DFT results

Compound	Symmetry	Case	Method	Remark	Volume per atom [Å^3/atom]	expt.
ScInAl2N4	Cm, monoclinic	-	DFT-r2SCAN	-	10.3	-
ScPdCuGe2	I-4m2	-3.6% biaxial strain in the (001) plane	HISS	-	15.7	-
AlN	Fm-3m, cubic	biaxial ε_∥ = -1.2%, (001) plane	SCAN+rVV10	-	8.0	unstrained AlN (P63mc): volume = 10.43 Å³/atom (diffraction)
BiY3Se6	Pm, monoclinic	-	DFT (LDA)	-	26.7	-
CdIn2GeSbAs3	Cm, monoclinic	-	DFT-HSE06	-	28.3	-
Ti3Nb2Co	P4/mmm, tetragonal	-	DFT-r2SCAN	-	16.0	-
Mg2CuIn	Cmmm	-	vdW-DF3-opt1	-	18.7	-
Ba2Zn2As2O	I4/mmm, tetragonal	-	DFT-r2SCAN	-	23.4	-
Ag3Y6Al2In	Immm, orthorhombic	-	HSE12s	-	24.8	-
GaP	P-6m2, hexagonal	-	DFT-r2SCAN	-	17.4	GaP (F-43m): volume = 20.24 Å³/atom (diffraction)
NaSrBi	F-43m, cubic	-	PBEsol+D3	-	37.0	-
Na2AgTlBr3Cl3	P1, triclinic	-	DFT-r2SCAN	-	27.4	-
CdAt3	C2, monoclinic	-	DFT-PBEsol	-	44.0	-
Ir2AgZn3	Cmmm	-	PET-OMAD-S (machine-learned potential)	-	13.8	-
HfSeTe	P3m1, trigonal	pressure: 6 GPa	BEEF-vdW	-	24.9	-
Sc2FeRu	P4/mmm	-	DFT (LDA)	doubtful	14.9	-